Calculated properties

## Pd5As (space group C2/m)
DFT (r2SCAN) results
E$_f$: -0.28 eV atom⁻¹

## Se (space group R-3m), at 4 GPa
DFT (LDA) results
V/N: 20.9 Å³/atom
experiment: Se (P21/c) at ambient pressure: volume 29.81 Å³/atom (299 K, diffraction)

## AuCu3 (space group I4/mmm), +3% uniaxial strain along [001]
HLE17 results
calculated band-gap energy: 0.00 eV
experiment: unstrained AuCu3 (Fm-3m): band gap 0 eV (a metal, no gap)

## FeTeCl$_7$ (space group P1, No. 1), at 8 GPa
r2SCAN+D3(BJ) results
reciprocal of the direction-averaged inverse hole effective mass: 1.500 m_e
maximum site-projected spin moment: 3.803 μB

## IrCo$_7$ (space group Fm$\bar{3}$m, No. 225)
DFT (PBEsol) results
density of electronic states g(E) within roughly 0.2 eV on either side of the Fermi level: 1.270 states/eV per atom
spin polarization near E$_F$: -51.83 %
maximum site-projected spin moment: 1.921 μB

## LaGaN$_2$ (space group P3$_1$21, No. 152)
DFT (r2SCAN) results
CBM effective mass: 0.92 m_e

## In$_4$GaAs$_3$Sb$_2$ (space group Imm2, No. 44), +0.75% biaxial strain in the (010) plane
DFT (PBEsol) results
V/N: 24.0 Å³/atom

## SmCoSi (space group P4/nmm, No. 129)
DFT (PBEsol) results
density of electronic states g(E) within roughly 0.2 eV on either side of the Fermi level: 3.163 states/eV per atom
spin polarization near E$_F$: 79.33 %
maximum site-projected spin moment: 5.487 μB